compound	symmetry	system	functional	remark	volume [Å³ per atom]	experiment
AuVF₆	R-3, rhombohedral	+1% uniaxial strain along [0001]	DFT (PBEsol)	-	14.1	-
AgSnSb	P3m1, trigonal	-0.5% biaxial strain in the (0001) plane	vdW-DF2	-	30.1	-
Ni₆Cu₅Al	Immm, orthorhombic	-	PET-OMat-S (machine-learned potential)	-	11.3	-
Nb3Cr	C2/m	-	r2SCAN meta-GGA	-	16.4	-
Ga₇AlP₂Sb₆	R3m, rhombohedral	-	DFT (PBEsol)	-	26.5	-
In5As2Sb3	R3m	-	PET-MAD-S 1.6 (machine-learned potential)	-	32.3	-
A15 V3Pt	Pm-3n	-1% uniaxial strain along [111]	r2SCAN meta-GGA	-	13.7	unstrained V3Pt (Pm-3n): volume 13.95 Å³/atom (diffraction)
BaLi₄Bi₂	R-3m, rhombohedral	-	r2SCAN meta-GGA	-	26.1	-
Pd5Cu2Sb	I4/mmm	-	DFT (PBEsol)	-	14.4	-
Zr5SSe9	P3m1	at 3 GPa	GFN1-xTB (tight binding)	doubtful: it relaxed to a cell whose proportions differ from the given one's by over 8%	22.7	-
C₁₀H₁₈Br₂N₄O₂Sn	P-1, triclinic	-	rVV10	doubtful: the cell isn't fully relaxed	11.1	-
Zr3Pd2Si4	C2/m	-	r²SCAN-L	-	16.7	-
La₂Cu₂S₅	P4₂/m, tetragonal	-	r2SCAN meta-GGA	-	22.2	-
Mn₃FeCo₄	P4/mmm, tetragonal	-	PET-OMat-S (machine-learned potential)	-	11.7	-
MoMn₃Pd₁₂	P4/mmm, tetragonal	at 3 GPa	DFT (PBEsol)	-	14.2	-
Y₄CPb₂	I4/mmm, tetragonal	-	DFT (PBEsol)	-	25.8	-
SrCuMnGe₂	I-4m2, tetragonal	+1% uniaxial strain along [001]	HSE06 hybrid DFT	doubtful	20.1	-
Mg₄Pt₂GaSn	P-6m2, hexagonal	+1% uniaxial strain along [1-100]	SevenNet-0 (machine-learned potential)	-	19.1	-
Hf₃Ga₂	P4/mbm, tetragonal	-	r²SCAN+SOC	-	19.1	-
Hf₂Zr₂N₃	R3m, rhombohedral	+0.8% uniaxial strain along [0001]	r2SCAN meta-GGA	-	13.6	-
Au₅NiP	P4/mmm, tetragonal	-	PET-OMat-S (machine-learned potential)	-	17.3	-
Y₂GaAl₄Si	Amm2, orthorhombic	-1.5% biaxial strain in the (001) plane	PET-OMat-S (machine-learned potential)	-	19.0	-
Rb₂O₈IBr	I-4m2, tetragonal	-	PET-OMAD-S (machine-learned potential)	-	19.5	-
Pt₂PbGe₂	P6₃/mmc, hexagonal	-	r2SCAN meta-GGA	-	19.8	-
C₅As₄	R3c, rhombohedral	at 2 GPa	rev-vdW-DF2	-	13.4	-
CdZn₂BiSb	P-3m1, trigonal	-0.5% biaxial strain in the (0001) plane	DFT (PBEsol)	-	24.0	-
MgNb2Pt4Zn	R-3m	-	r²SCAN+SOC	-	16.1	-
Al₄As₃Sb	P-4m2, tetragonal	-	rSCAN	-	24.4	-
Co₈NiPt	P3m1, trigonal	-	EAM (force field)	-	11.5	-
Sn2S3Se	C2/m	-	rev-vdW-DF2	-	24.4	-
Y₂Ni₃	Cmce, orthorhombic	-	HSE06 hybrid DFT	-	17.3	-
IrCu₁₁	P-62m, hexagonal	+3% biaxial strain in the (11-20) plane	r2SCAN meta-GGA	-	12.2	-